First-principles data

Compound; Symmetry; Case; experiment; Theory; Result
CoFe; P-6m2; -; CoFe (phase not stated): density 8.3 g/cm³ (Permendur, nominal 50% Co); PBEsol; "a 2.422 Å; unit cell dimension c 3.867 Å; mass density 9.702 g/cm3; mean nearest-neighbour distance 2.386 Å; closest atom–atom distance 2.386 Å"
Cd3Hg3S3TeSe2; P31m; -; -; PBEsol; "a 7.416 Å; unit cell dimension c 6.995 Å; mass density 6.583 g/cm3; mean nearest-neighbour distance 2.578 Å; closest atom–atom distance 2.529 Å"
Hf2ZrNb2S10; -; sheet; -; PBEsol; "a 3.487 Å; cell parameter along the b axis 30.25 Å; distance between the outermost atomic planes 3.107 Å"
HfNI; -; S_I in a sheet, 1 out of 8; -; PBE; "a 3.680 Å; distance between the outermost atomic planes 7.139 Å; ⟨dNN⟩ (dopant site, 12-fold coordination) 3.279 Å; areal strain based on area per atom -1.959 %"
Al3In3P2Sb4; No. 156; Si_P (next to 4 Al), x_Si = 25%; -; PBE; "a 4.375 Å; unit cell dimension c 21.76 Å; ⟨dNN⟩ (dopant site, 4-fold coordination) 2.552 Å; change in cell volume per atom 0.620 %"
ZrCl3; No. 193; -; a = 6.36 Å (β-TiCl3 type, X-ray diffraction); PBE+D3(BJ); "a 6.338 Å; unit cell dimension c 6.008 Å"
Pb2TiS6; No. 164; -; -; PBE+D3(BJ); "a 3.682 Å; unit cell dimension c 16.83 Å"
BiNaTe2; No. 160; -; -; PBEsol; "a 5.243 Å; unit cell dimension c 20.10 Å"
ordered Ge1.25Si0.75C; No. 6; Ga_Ge (site 2 of 5), x_Ga = 10%; -; PBE; "a 6.144 Å; cell parameter along the b axis 3.414 Å; unit cell dimension c 8.602 Å; ⟨dNN⟩ (dopant site, 2-fold coordination) 2.081 Å; change in cell volume per atom -0.257 %"
Cd3SSe2; No. 164; -; -; PBE; "a 3.991 Å; unit cell dimension c 9.796 Å"
AlInMgO4; No. 160; Si_Al, 1 out of 4; -; PBEsol; "a 3.303 Å; unit cell dimension c 25.17 Å; ⟨dNN⟩ (dopant site, 5-fold coordination) 1.769 Å; change in cell volume per atom 1.125 %"
CrTe; Fm-3m; -; -; PBE; a 5.723 Å
Co3La2; No. 64; -; a = 4.853, b = 10.35, c = 7.801 Å (on the paper's own axes); PBEsol; "a 4.711 Å; cell parameter along the b axis 10.12 Å; unit cell dimension c 7.583 Å; mass density 8.348 g/cm3; mean nearest-neighbour distance 2.579 Å; closest atom–atom distance 2.355 Å"
AlLaO3; No. 63; -; -; r2SCAN; "a 12.29 Å; cell parameter along the b axis 7.087 Å; unit cell dimension c 10.18 Å"
rock-salt LaSe; -; -; a = 6.067 Å (NaCl type (B1), powder, synchrotron x-ray diffraction); LDA; "a 5.981 Å; mass density 6.762 g/cm3; mean nearest-neighbour distance 2.991 Å; average distance from La to its 6 nearest neighbors 2.991 Å"
1T-LiTiS2; P-3m1; -; a = 3.435, c = 6.18 Å (filled CdI2 type); PBEsol; "a 3.383 Å; unit cell dimension c 6.156 Å"